Calculated properties

In experiments on O3PbTi (tetragonal perovskite, P4mm), the highest zone-centre phonon is 626.8 cm⁻¹ (ceramic, 300 K, unpolarised Raman). Calculations on cubic perovskite O3PbTi with GGA-PBEsol (remark: without LO-TO splitting) yield an ω_max(Γ) of 490 1/cm.

With revPBE+D3(BJ), we obtain for AgBa2Sb (Fm-3m) ([110]–[001] shear strain: +2.25%) (remark: without LO-TO splitting) an ω_max(Γ) of 110 1/cm.

Experiment gives Te (P3221) a highest zone-centre phonon of 142 cm⁻¹ (crystalline tellurium, Raman scattering). Calculations on trigonal Te with rev-vdW-DF2 (remark: without LO-TO splitting) yield an ω_max(Γ) of 125 1/cm.

Calculations on AgHF2 (R-3m) with r²SCAN (remark: without LO-TO splitting) yield an ω_max(Γ) of 1295 1/cm.

With PET-OMat-S (machine-learned potential), we obtain for BiGaZn6 (R-3m) (remark: without LO-TO splitting) an ω_max(Γ) of 162 1/cm.

In experiments on unstrained BiSbTe3 (alloy, R-3m), the highest zone-centre phonon is 155.5 cm⁻¹ (Raman). Calculations on BiSbTe3 (R3m) (-1.5% (0001) biaxial strain) with CHGNet 0.3.0+D3(BJ) (machine-learned potential) (remark: without LO-TO splitting) yield an ω_max(Γ) of 133 1/cm.

As measured, unstrained ZrO2 (monoclinic, P21/c) has a highest zone-centre phonon of 757 cm⁻¹ (highest Raman-active mode, Raman spectroscopy). With PET-MAD-S 1.6 (machine-learned potential), we obtain for rutile-type ZrO2 (P42/mnm) (on the lattice of SnO2) (remark: without LO-TO splitting) an ω_max(Γ) of 851 1/cm.

In the lab, unstrained Cu2O (Pn-3m) shows a highest zone-centre phonon of 79 meV (Γ4- (Γ15-) mode). Calculations on Cu2O (Pn-3m) (+2.4% (111) biaxial strain) with GGA-PBE (remark: without LO-TO splitting) yield an ω_max(Γ) of 602 1/cm.